Simulation summary

Q: What does DD-r2SCANH give for Al4TeSeS2 [R3m] (at 2 GPa)?
A: The computed E_gap is 1.38 eV.

In experiments on ZnSnAs2 (I-42d), the band gap is 0.7 eV (polycrystal, thermal gap from Arrhenius slope of high-temperature conductivity).
Task: estimate the optB86b-vdW result for chalcopyrite zinc tin arsenide [#122].
Answer: computed E_gap 0.00 eV

Q: What does DFT-PBEsol give for Cd2SeS [P3m1] (4 + 4 superlattice)?
A: The computed E_gap is 0.56 eV.

Q: What does HSE06+D3(BJ) give for AuAlS₂ [#166]?
A: The computed E_gap is 2.43 eV.

Measurements on In2Te3 (sphalerite, high-temperature, F-43m) find a band gap of 1.0 eV (298 K, approximate).
Q: What does HSE06+D3(BJ) give for Bi2Te3-type In2Te3 [R-3m]?
A: The computed E_gap is 0.00 eV.

Experimentally, unstrained GaAs0.5Sb0.5 (alloy, F-43m) has a band gap of 0.81 eV.
Q: What does DFT-PBEsol give for Ga2AsSb [P-4m2] (+0.75% biaxial strain in the (001) plane)?
A: The computed E_gap is 0.00 eV.

Task: estimate the DFT-HSE06 result for ordered Zn₀.₅Hg₀.₅Se [#156].
Answer: computed E_gap 0.65 eV

Experiment gives YCuOSe (tetragonal, P4/nmm) at ambient pressure an optical gap of 2.58 eV (powder, direct, diffuse reflection).
Q: What does DD-PBE0 give for YCuOSe [#129] (at a pressure of 10 GPa)?
A: The computed E_gap is 2.75 eV.

Q: What does HISS give for FeIr₇ [#225] (at a pressure of 15 GPa) (remark: not the ground state)?
A: The computed E_gap is 0.00 eV.

Task: estimate the evGW@r2SCAN result for K2CaBr4 [C2/m].
Answer: computed E_gap 7.42 eV

Task: estimate the DFT (LDA) result for BaSrCdAs₂ [#36] (-1% isotropic strain within the (001) plane).
Answer: computed E_gap 0.45 eV

In experiments on Cd0.5Zn0.5S0.5Se0.5 (wurtzite, P63mc), the band gap is 2.45 eV (film, 300 K, optical transmission).
Task: estimate the evGW@r2SCAN result for ZnCdSSe [#8] (at a pressure of 1 GPa).
Answer: computed E_gap 2.63 eV

Q: What does WC give for beta-molybdenum disilicide [#180] (remark: doubtful: the gap is so narrow that the bands may be crossed or inverted)?
A: The computed E_gap is 0.04 eV.

Q: What does vdW-DF-C09 give for Cu₂InAlO₄ [#10]?
A: The computed E_gap is 0.97 eV.

Task: estimate the r2SCAN+D4 result for Ag₅Cu₃ [#123] (ε_[110] = +1.5%, uniaxial).
Answer: computed E_gap 0.00 eV

Q: What does DFT-HSE06 give for BaGaInS₄ [#125] (at the lattice parameters of SrGaInS₄)?
A: The computed E_gap is 3.36 eV.